Computed values

Q: What does revPBE give for hcp ruthenium?
A: The lowest optical phonon frequency at Γ (imaginary shown as negative) is 192.3 1/cm.

Task: estimate the PBEsol+D3(BJ) result for diamond-cubic Ge [Fd-3m].
Answer: bulk modulus 72 GPa
Experimentally, it has a bulk modulus of 77 GPa (298 K).

Q: What does PBE+D3(BJ) give for trigonal Bi5 Sb1 Te6 [P3m1] (ε$_{biax}$ = +1.5% in the (0001) plane)?
A: The theoretical band gap E$_g$ is 0.00 eV.

Task: estimate the LDA (VWN) result for FeI2 [P-3m1] (+2% uniaxial strain along [11-20]).
Answer: mean density of states in a window of roughly ±0.4 eV centred on E$_F$ 1.200 states/eV per atom and largest on-site spin moment 3.394 μB
As measured, unstrained FeI2 (CdI2 type, P-3m1) has an ordered moment of 3.7 μB (for Fe).

Q: What does RPBE give for a 2D sheet of gallium selenide?
A: The CBM effective mass is 0.16 m_e.

Task: estimate the MACE-MPA-0 (machine-learned potential) result for trigonal In1 Na2 O4 Sc1 [P$\bar{3}$m1].
Answer: formation energy per atom -2.14 eV per atom

Q: What does MACE-MPA-0 (machine-learned potential) give for B31 nickel monosilicide ((001) plane strained biaxially by +2.4%, remaining dimensions unchanged)?
A: The strain-induced change in total energy is 15.56 meV per atom and the mean in-plane stress σ$_∥$ (positive = tensile) is 8.056 GPa.

Q: What does rev-vdW-DF2 give for trigonal Ge2 Sb1 Sc1 Te5 [P3m1]?
A: The volume per atom is 29.2 Å³/atom.

Q: What does DFT-PBEsol give for wurtzite aluminum nitride [P6$_3$mc] (ε$_{biax}$ = +3.6% in the (0001) plane)?
A: The static dielectric constant κ is 9.5.
When unstrained AlN (P63mc) is measured, the static permittivity is 8.8 (at 10 GHz).

Task: estimate the DFT-PBEsol result for KAlSiO4 [P31c].
Answer: theoretical E$_g$ (direct) 4.524 eV

Q: What does r2SCAN+D3(BJ)-ATM give for HfSiO4 [P-6m2] (+2% biaxial strain in the (10-10) plane)?
A: The volume per atom is 23.2 Å³/atom.
In experiments on unstrained HfSiO4 (I41/amd), the volume is 10.73 Å³/atom (diffraction).

Task: estimate the DFT (r2SCAN) result for Cr2O3 [R-3c] (+2.25% uniaxial strain along [11-20]).
Answer: largest on-site spin moment 2.301 μB
In experiments on unstrained Cr2O3 (corundum, R-3c), the ordered moment is 2.8 μB (for Cr, neutron diffraction).

Task: estimate the DFT (r2SCAN) result for a 2D sheet of Pt1 S6 Ti1 Zr1.
Answer: ionization potential 6.44 eV

Task: estimate the r2SCAN+rVV10 result for LaScSb2O6 [R3m].
Answer: hole effective mass m$_h$* harmonically averaged over directions 2.579 m_e

Task: estimate the DFT (r2SCAN) result for trigonal Al1 C3 Ti2 W2 [P3m1] (ε$_{biax}$ = +0.5% in the (0001) plane).
Answer: theoretical band gap E$_g$ 0.00 eV

Task: estimate the rev-vdW-DF2 result for rhombohedral Cl2 Ge1 La2 [R$\bar{3}$m].
Answer: volume per atom 30.4 Å³/atom

Task: estimate the GLLB-SC result for hexagonal cadmium fluoride [P6$_2$22].
Answer: hole effective mass m$_h$* harmonically averaged over directions 1.861 m_e

Task: estimate the DFT-PBEsol result for rhombohedral I2 K1 Na1 O8 [R$\bar{3}$m].
Answer: CBM effective mass 0.59 m_e

Q: What does GFN1-xTB (tight binding) give for trigonal Ga1 In1 N2 [P3m1] (-0.75% strain applied along the [1$\bar{1}$00] axis)?
A: The strain-induced change in total energy is 0.260 meV per atom and the uniaxial stress σ (positive in tension) is -0.757 GPa.

Task: estimate the DFT-PBEsol result for orthorhombic Nb1 Sc1 Si2 [Pmn2$_1$] (ε$_{biax}$ = +2.4% in the (010) plane).
Answer: volume per atom 16.6 Å³/atom

Q: What does DFT (LDA) give for tetragonal O8 Si2 Sn1 Ti1 [P$\bar{4}$m2]?
A: The CBM effective mass is 1.01 m_e.

Task: estimate the DFT (LDA) result for Mo2S3Se [P3m1] (+3% biaxial strain in the (0001) plane, other dimensions held) (remark: doubtful: the gap is so narrow that the bands may be inverted).
Answer: CBM effective mass 0.58 m_e

Q: What does MACE-MPA-0+D3(BJ) (machine-learned potential) give for rhombohedral Al1 N2 Sc1 [R$\bar{3}$m]?
A: The formation energy per atom is -1.71 eV per atom.

Task: estimate the PBE+D3(BJ) result for hexagonal Al2 S1 Se1 [P$\bar{6}$m2] (ε$_{biax}$ = +0.8% in the (0001) plane).
Answer: strain-induced change in total energy 0.942 meV per atom and mean in-plane stress σ$_∥$ (positive = tensile) 0.968 GPa

Task: estimate the Stillinger-Weber (force field) result for Cd5HgS3Se3 [P3m1].
Answer: polycrystalline shear modulus in the Voigt-Reuss-Hill approximation 33.10 GPa, Young's modulus (Voigt–Reuss–Hill average) 83.26 GPa, C11 104.2 GPa, C12 34.88 GPa, C13 32.16 GPa and C33 108.7 GPa

Q: What does DFT (r2SCAN) give for MoSeTe [P-6m2] (remark: doubtful: it includes the strain energy of another functional's geometry)?
A: The formation energy per atom is -0.50 eV per atom.

Task: estimate the MACE-MPA-0+D3(BJ) (machine-learned potential) result for Al4SbAs3 [P-43m] (+0.75% biaxial strain in the (001) plane) (remark: without LO-TO splitting).
Answer: highest optical phonon frequency at Γ 337 1/cm

Task: estimate the MACE-MPA-0 (machine-learned potential) result for monoclinic Co1 Ni6 Pt7 [C2/m].
Answer: formation energy per atom -0.09 eV per atom

Q: What does DFT-PBEsol give for rhombohedral Al1 As4 In3 [R3m]?
A: The volume per atom is 26.8 Å³/atom.

Q: What does DFT-PBEsol give for rhombohedral Pb2 S1 Te1 [R$\bar{3}$m]?
A: The volume per atom is 29.2 Å³/atom.

Task: estimate the GFN1-xTB (tight binding) result for rock-salt lead telluride [Fm$\bar{3}$m] (+1.5% strain applied along the [111] axis).
Answer: volume per atom 30.2 Å³/atom
When unstrained PbTe (Fm-3m) is measured, the volume is 33.61 Å³/atom (298 K, diffraction).

Task: estimate the PET-OMAD-S (machine-learned potential) result for Ti3HfCN3 [R3m].
Answer: formation energy per atom -1.71 eV per atom